DFT results

DFT-r2SCAN predicts that Pd3Nb2Se8 (Pbam) ((001) plane strained biaxially by +2%, remaining dimensions unchanged) has a direction-averaged hole mass m_h (harmonic mean) of 0.802 m₀, a strain energy per atom of 2.134 meV/atom and an average of the two in-plane principal stresses (tension taken as positive) of 0.862 GPa.
DFT-PBE gives Ti4Co5Ni (P4/mmm) (biaxially strained by +1% in the (110) plane) a net spin moment of 0.20 μB/atom.
MACE-MPA-0 (machine-learned potential) predicts that Ti2TaNbO8 (C2/m) has a compression modulus of 196 GPa.
PET-OMat-S (machine-learned potential) predicts that HgPbBi2 (P4/mmm) has a formation energy of 0.10 eV atom⁻¹.
DFT-PBEsol predicts that Ca3S2Se (P-6m2) has a calculated lowest direct band-gap energy E_dir of 2.457 eV.
MACE-MPA-0 (machine-learned potential) predicts that NbP (P-6m2) has a c44 of 146.8 GPa.
DFT-PBEsol gives In2GaAl3N6 (Cm) (uniaxially strained by -2.4% along [100]) a volume of 12.0 Å³/atom.
DFT-PBEsol gives PtPb2 (I4/mcm) a mass per unit volume of 14.54 g/cc, a mean nearest-neighbour distance of 2.945 Å, a lattice parameter along the a axis of 6.968 Å, a cell parameter along the c axis of 5.733 Å and a Pt-site bond length averaged over the 10 nearest neighbours of 2.960 Å.
DFT-PBEsol predicts that Rb2KInF6 (Fm-3m) has an electron effective mass of 0.55 m₀.
EAM (force field) predicts that FeCo2Pd (P4/mmm) (remark: without LO-TO splitting) has a highest optical phonon frequency at Γ of 268 cm⁻¹.
DFT-PBEsol gives WCrO6 (P4cc) (at 2.5 GPa) a volume of 12.0 Å³/atom.
MACE-MPA-0 (machine-learned potential) predicts that NbAg7 (Im-3m) has a volume of 18.5 Å³/atom.
SevenNet-l3i5 (machine-learned potential) gives HfTaCSi (R3m) a formation energy of -0.70 eV atom⁻¹.
DFT-PBE predicts that Ca3Ni8Al4 (P63mc) has a volume of 15.5 Å³/atom.
DFT-PBE gives CaAgCoAs2 (I-4m2) a lattice parameter along the a axis of 4.183 Å, a cell parameter along the c axis of 10.93 Å, a mass per unit volume of 6.191 g/cc and a mean nearest-neighbour distance of 2.676 Å.
DFT (LDA) gives Cs2ScTlCl6 (Fm-3m) an electron effective mass of 1.28 m₀.
PBE+D3 predicts that In2GaAlS6 (P-6m2) has a direction-averaged hole mass m_h (harmonic mean) of 0.892 m₀.
DFT-PBEsol predicts that ordered Zr0.5Ti0.5O2 (Cmmm) (uniaxially strained by +2.25% along [010]) (remark: doubtful) has an electron effective mass of 0.95 m₀.
DFT (LDA) gives C15 Laves phase BaPd2 (Fd-3m) (+1.6% biaxial strain in the (001) plane) (remark: doubtful) an electronic density of states near the Fermi level (within about 0.2 eV) of 0.234 states/eV per atom.
DFT-PBEsol gives GdYPt2Sb2 (R3m) a volume of 23.4 Å³/atom.
DFT-PBEsol predicts that Ga4Sb3Bi (P1) (ordered, space group Cm, 42% unlike pairs) has a mass per unit volume of 6.049 g/cc and a mean nearest-neighbour distance of 2.657 Å.
MACE-MPA-0 (machine-learned potential) gives MgCdInGa3O8 (R3m) a formation energy of -1.96 eV atom⁻¹.
DFT (LDA) predicts that Co5Cu (P-6m2) ((0001) plane strained biaxially by +3%, remaining dimensions unchanged) has an electronic density of states near the Fermi level (within about 0.2 eV) of 0.886 states/eV per atom, a degree of spin polarisation around E_F of -60.30 % and a maximum site-projected spin moment of 1.616 μ_B.
DFT-PBEsol predicts that HfNbTi2Si4 (Pmmm) (under 5 GPa pressure) has a longest Hf–neighbour distance in the first coordination sphere of 2.876 Å and a (V − V_0)/V_0 of -3.317 %.
optB88-vdW gives In2B2N3As (Pmm2) (remark: doubtful: it includes the strain energy of another functional's geometry) a formation energy of 0.52 eV atom⁻¹.
AM05 gives Rb2MnF6 (Fm-3m) (-1.6% biaxial strain in the (111) plane) a volume of 17.5 Å³/atom. Measurements on unstrained Rb2MnF6 (Fm-3m) find a volume of 16.64 Å³/atom (diffraction).
optB88-vdW predicts that gold(I) bromide (Fm-3m) has a compression modulus of 54 GPa.
HSE06@PBE predicts that Al8Te3Se3S2 (P3m1) has a calculated band gap E_g of 1.31 eV.
PET-OMAD-S (machine-learned potential) predicts that ordered AgI0.5Br0.5 (Imma) has a volume of 24.9 Å³/atom.
MS2 gives Sn2Ge5Pb (P3m1) a formation energy of 0.17 eV atom⁻¹.
PBE+D3(BJ) gives NbWMo2S8 (Pmm2) (uniaxial strain ∥ [100]: -3%, transverse dimensions constant) (remark: doubtful) an electronic density of states near the Fermi level (within about 0.4 eV) of 0.235 states/eV per atom.
r²SCAN+rVV10 predicts that K2NiF4-type dicalcium silicate (remark: doubtful: it includes the strain energy of another functional's geometry) has a relative energy E_rel (reference: Pnma structure) of 117.1 meV/atom.